Simulation summary

Ag₂SeO₃ (P31m) by rev-vdW-DF2 → atomic volume 17 Å³ per atom; vs measured: Ag2SeO3 (P21/c): volume = 14.53 Å³/atom (diffraction)
In₂CaN₂ (P6₃/mmc), carriers: both by hybrid DFT (HSE06) → HSE06 hole complexity factor 9.4, assured Nv*K* for holes (HSE06) 9.4, smallest HSE06 direct gap between the top two valence bands near the band edge 0.50 eV, HSE06 max(⟨me*⟩, ⟨mh*⟩) 0.46 m0